Calculated properties

anatase-type tin dioxide, (001) biaxial strain, ε = +2.4%; revPBE+D3(BJ); conduction-band effective mass: 0.24 m_0; vs experiment: unstrained SnO2 (P42/mnm): electron mass 0.3 m_e (density-of-states)
monoclinic GaInP2 in Cm; PBEsol; conduction-band effective mass: 0.08 m_0; vs experiment: GaInP2 (alloy, F-43m): electron mass 0.092 m_e (film, optically detected cyclotron resonance)